Simulation summary

[r2SCAN+rVV10] rhombohedral LaScO3 in R-3c: volume = 13.2 Å³ per atom [expt.: LaScO3 (Pnma): volume 13.31 Å³/atom (diffraction)]
[DFT (r2SCAN)] Ti35Nb in P-6m2: volume = 17.3 Å³ per atom
[DFT (r2SCAN)] rhombohedral FeRh5Ga4 in R-3m: volume = 13.5 Å³ per atom
[DFT (r2SCAN)] triclinic Ag16Zn8MoSi7O32 in P1: volume = 13.3 Å³ per atom